compound & symmetry & system & experiment & theory & remark & highest-frequency Γ mode without LO–TO splitting [cm-1] \\
\hline
Au1 Ga1 Ge1 Se4 & I-4 & - & - & DFT-PBE & without LO-TO splitting & 257 \\
dimagnesium titanate & P-3m1 & - & Mg2TiO4 (alloy, Fd-3m): highest zone-centre phonon = 728 cm⁻¹ (Raman spectroscopy) & MACE-MPA-0 (machine-learned potential) & without LO-TO splitting & 738 \\
Al1 B5 P6 & Amm2 & - & - & GFN1-xTB (tight binding) & without LO-TO splitting & 994 \\
ordered Hf0.25Zr0.75S2 & I-42m & - & - & MACE-MPA-0 (machine-learned potential) & without LO-TO splitting & 335 \\
Ag1 Cl2 Li1 & P4/mmm & - & - & DFT-PBE & without LO-TO splitting & 193 \\
Hf1 O6 Sr2 Ti1 & I4/m & lattice parameters set to Sr2HfZrO6 values & - & DFT-PBEsol & without LO-TO splitting & 744 \\
titania & Pa-3 & lattice parameters set to SnO2 values & unstrained TiO2 (rutile, P42/mnm): highest zone-centre phonon = 826 cm⁻¹ (single crystal, B2g mode) & PET-OMat-S (machine-learned potential) & without LO-TO splitting & 511 \\
B2 Co1 Re2 & P4/mbm & - & - & SevenNet-0 (machine-learned potential) & without LO-TO splitting & 589 \\
Ge1 Si2 & P-3m1 & -2.4% uniaxial strain parallel to [1-100] & - & Tersoff (force field) & without LO-TO splitting & 525 \\
Mo1 Ru1 Si1 & F-43m & - & - & DFT-PBEsol & without LO-TO splitting & 315 \\
Mg3S2Se & P3m1 & - & - & DFT-PBEsol & without LO-TO splitting & 371 \\
willemite-II trisilicon tetranitride & - & -0.5% (111) biaxial strain & unstrained Si3N4 (P63/m): highest zone-centre phonon = 1047 cm⁻¹ (Raman) & DFT-PBE & without LO-TO splitting & 916 \\